Calculated properties

compound; space group; case; theory; volume [Å³ per atom]; lab value
M-type LuTaO4; C2/c; -; SevenNet-l3i5+D3(BJ) (machine-learned potential); 11.8; LuTaO4 (P2/c): volume = 11.92 Å³/atom (diffraction)
Ti4WRu3; P4/mmm; -; OFR2; 14.6; -
NaAgCdSeS; P3m1; 2 + 2 superlattice; r²SCAN; 22.9; -
NbAu4Ag; P4/mmm; -; PBEsol; 16.9; -
PtSn4-type IrSn4; -; -; mBEEF; 22.7; IrSn4 (I41/acd): volume = 22.66 Å³/atom (diffraction)
Zr6PtPd; Pm-3; -; HSE12s; 20.3; -
MnCoN2; P-4m2; 4 + 4 superlattice; r²SCAN; 9.4; -
Y3ZrIr2Rh2; P4/mmm; 4/4 superlattice; PET-OMAD-S (machine-learned potential); 18.9; -
HfLi2AgAuHg; Pc; 2/2 superlattice; HISS; 18.0; -
ordered In0.5Ga0.25Al0.25Sb; Cm; -; PBEsol; 31.8; -
MgGeSbAs; I212121; 1/1 superlattice; PET-MAD-S 1.6 (machine-learned potential); 27.9; -
AuAlZn; P4/nmm; 1 + 1 superlattice; PBEsol; 18.0; -